HgZnS2 [P6_3mc] by MACE-MPA-0+D3(BJ) (machine-learned potential) => B_0 66 GPa
hcp scandium by PET-MAD-S 1.6 (machine-learned potential) => B_0 48 GPa; vs measured: bulk modulus 56.6 GPa (CRC Handbook value)
wurtzite InSb [P63mc], started as Cmc21 by PET-MAD-S 1.6 (machine-learned potential) => B_0 44 GPa; vs measured: InSb (zincblende, F-43m): bulk modulus 47 GPa
B2 YRh [Pm-3m] by PBEsol => B_0 121 GPa